{"formula": "FeCoPt2(100) surface", "sg": "I4/mmm, no. 139", "case": "5.7 Å thick film", "xc": "DFT (PBEsol)", "magnetic moment per atom [μB per atom]": 1.5}
{"formula": "MoCoNi", "sg": "P3m1, no. 156", "xc": "r2SCAN meta-GGA", "magnetic moment per atom [μB per atom]": 0.5}
{"formula": "Mn2FeSn", "sg": "Cmcm", "lab value": "Mn2FeSn (alloy, P63/mmc): saturation moment per atom = 1.045 μB (5 K, neutron powder diffraction)", "xc": "OFR2", "magnetic moment per atom [μB per atom]": 1.3}
{"formula": "Fe3Co2Ni(110) surface", "sg": "P4mm, no. 99", "case": "5.2 Å thick film", "xc": "HSE06 hybrid DFT", "magnetic moment per atom [μB per atom]": 2.4}
{"formula": "Ni5Ge(010) surface", "sg": "Cmmm, no. 65", "case": "15.5 Å thick film", "xc": "HISS", "remark": "doubtful: the cells may be in different spin or electronic states, so their differences needn't come from the stated change", "magnetic moment per atom [μB per atom]": 0.6}
{"formula": "Cs2RbMnO4", "sg": "Imm2, no. 44", "xc": "DFT (PBEsol)", "magnetic moment per atom [μB per atom]": 0.2}
{"formula": "HfZr2Ag", "case": "(110)-oriented film, thickness ≈ 9 Å, Ti substituted for the outermost Zr", "xc": "DFT (PBEsol)", "magnetic moment per atom [μB per atom]": 0.3}
{"formula": "Fe2CoNi3", "sg": "P-3m1", "case": "(11-20) surface, 4.9 Å film", "xc": "r2SCAN meta-GGA", "magnetic moment per atom [μB per atom]": 1.7}
{"formula": "PdCrO4(010) surface", "sg": "Cmmm, no. 65", "case": "9.5 Å thick film", "xc": "DFT (PBEsol)", "magnetic moment per atom [μB per atom]": 0.1}
{"formula": "FeCoPt(100) surface", "sg": "I4mm, no. 107", "case": "6.7 Å thick film", "xc": "DFT (PBEsol)", "magnetic moment per atom [μB per atom]": 1.7}
{"formula": "GdFe2B2(101) surface", "sg": "I4/mmm, no. 139", "case": "13.4 Å thick film", "xc": "HSE06 hybrid DFT", "magnetic moment per atom [μB per atom]": 2.2}
{"formula": "HfZrVN3", "sg": "Imm2", "case": "(010) surface, 8.9 Å film", "xc": "DFT (PBEsol)", "magnetic moment per atom [μB per atom]": 0.0}
{"formula": "MnPt7Ge2(100) surface", "sg": "I4/mmm, no. 139", "case": "3.9 Å thick film", "xc": "DFT (PBEsol)", "magnetic moment per atom [μB per atom]": 0.5}
{"formula": "AgRh3Ni3Pt2", "sg": "Cm, no. 8", "xc": "DFT-LDA", "magnetic moment per atom [μB per atom]": 0.4}
{"formula": "MnPtSe3S", "sg": "Pm, no. 6", "xc": "r2SCAN meta-GGA", "magnetic moment per atom [μB per atom]": 0.5}
{"formula": "VNi2Al3(110) surface", "sg": "P4/mmm, no. 123", "case": "5.9 Å thick film", "xc": "WC", "remark": "doubtful", "magnetic moment per atom [μB per atom]": 0.2}